{"compound": "MoReS2Te2", "space_group": "P3m1", "system": "+0.8% uniaxial strain along [0001]", "method": "PBE+D3(BJ)", "mean transverse strain [%]": -0.095}
{"compound": "alpha-LiAlO₂", "system": "-0.5% biaxial strain in the (11-20) plane", "method": "PET-MAD-S 1.6 (machine-learned potential)", "volume [Å³/atom]": 8, "experimental value": "unstrained LiAlO2 (P41212): volume 10.52 Å³/atom (diffraction)"}